Calculated properties

Within PBEsol+DMFT, Co₃Pt₈ (C2/m, No. 12) (with the lattice vectors of Co₃Ni₈) is found to have a calculated electronic band gap of 0.00 eV.

Within HSE06, α-Sr₂VO₄ ((001) biaxial strain, ε = -0.75%) is found to have a calculated electronic band gap of 0.00 eV. Measurements on Sr2VO4 (I4/mmm) find a band gap of 0.2 eV (film, optical conductivity).

TaPtTe₅ (Cmcm, No. 63) ((010) biaxial strain, ε = +1.5%) was studied in r2SCAN+D3(BJ), where its calculated electronic band gap equals 0.00 eV.

Within PBEsol, CaInSi (P6₃/mmc, No. 194) (under 2 GPa pressure) is found to have a calculated electronic band gap of 0.00 eV.

WAsS₅ (C2/c, No. 15) was studied in r2SCAN+SOC, where its calculated electronic band gap equals 0.00 eV.

Within optB88-vdW+SOC, Ta3As2 (P4/m) (on the lattice of V3As2) is found to have a calculated electronic band gap of 0.00 eV.

TiSnPt10P2 (I4/mmm) was studied in HSE06, where its calculated electronic band gap equals 0.00 eV.

Ti3MoPb2 (Cmmm) was studied in WC, where its calculated electronic band gap equals 0.00 eV.

Pb2CdSnTe4 (R-3m) was studied in HSE06, where its calculated electronic band gap equals 0.51 eV.

Within HSE06+D3, urea (CH₄N₂O) is found to have a calculated electronic band gap of 6.70 eV. Experiment gives it an optical gap of 6.18 eV (optical data).

TaRuSi (Pnma, No. 62) (with the lattice vectors of TaCoSi) was studied in PBEsol, where its calculated electronic band gap equals 0.00 eV. Measurements on unstrained TaRuSi (Ima2) find a band gap of 0 eV (a metal, no gap).

Nb2Cu3Ti (P63/mmc) was studied in PBEsol, where its calculated electronic band gap equals 0.00 eV.

Within PBEsol, MoCo₂Al (Fm3̄m, No. 225) (90° spiral spin structure) is found to have a calculated electronic band gap of 0.00 eV.

KBe₄As₂P (R3̄m, No. 166) (with the lattice vectors of RbBe₄As₂P) was studied in HSE06, where its calculated electronic band gap equals 0.77 eV.

MgS (F4̄3m, No. 216) was studied in HSE06, where its calculated electronic band gap equals 4.54 eV.

Within HSE06, Mn₄Co₅ (I4/mmm, No. 139) (+3.6% axial strain in the [100] direction) is found to have a calculated electronic band gap of 0.00 eV.

Within HSE06+D3(BJ), CH₈N₄O₄Te (P1̄, No. 2) ((100) biaxial strain, ε = -2%) is found to have a calculated electronic band gap of 4.58 eV.

Within HSE06, 1T-SnSe2 (P-3m1) is found to have a calculated electronic band gap of 1.28 eV. Measurements on it find a band gap of 1.02 eV.

Bi2Ga2Te3S3 (Pm) (on the lattice of Bi2In2Te3S3) was studied in sX-LDA, where its calculated electronic band gap equals 0.39 eV.

Pb₅CdSeTe₅ (P3m1, No. 156) was studied in TPSSh, where its calculated electronic band gap equals 1.03 eV.

Within LDA, ordered Cd₀.₅Hg₀.₅S₀.₅Te₀.₅ (P3m1, No. 156) is found to have a calculated electronic band gap of 0.00 eV.

W2CoAg (Pmm2) (at 2 GPa) was studied in LDA, where its calculated electronic band gap equals 0.00 eV.

NaAgC₂N₂ (R3̄m, No. 166) was studied in RS-DDH, where its calculated electronic band gap equals 4.93 eV.

Within HSE06, cubic perovskite BaNbO₃ (under 12 GPa pressure) is found to have a calculated electronic band gap of 0.00 eV.

Within HSE06, In₃BN₄ (P6̄m2, No. 187) is found to have a calculated electronic band gap of 0.00 eV.

COS (R3m, No. 160) ((101̄0) biaxial strain, ε = +2%) was studied in DD-r2SCANH, where its calculated electronic band gap equals 8.70 eV.

Within HSE06, Pb₃O₄ (Pbam, No. 55) (+0.5% axial strain in the [100] direction) is found to have a calculated electronic band gap of 2.06 eV. Experimentally, unstrained Pb3O4 (P42/mbc) has a band gap of 2.1 eV (diffuse reflectance spectroscopy).

Cs₂CrClBr₅ (I4mm, No. 107) was studied in r²SCAN, where its calculated electronic band gap equals 0.00 eV.

Within HSE06+D3(BJ), C₈H₆N₂O₂Te₄ (P1̄, No. 2) ((010) biaxial strain, ε = +1%) is found to have a calculated electronic band gap of 0.00 eV.

Within HSE06+D3(BJ), CH3F2NOS (P-1) (at 0.5 GPa) is found to have a calculated electronic band gap of 6.75 eV.

Within HISS, WCr₂PtC (P4/mmm, No. 123) ((001) biaxial strain, ε = +1%) is found to have a calculated electronic band gap of 0.00 eV.

Sr2ZnPBi (Cmc21) was studied in SOGGA11, where its calculated electronic band gap equals 0.00 eV.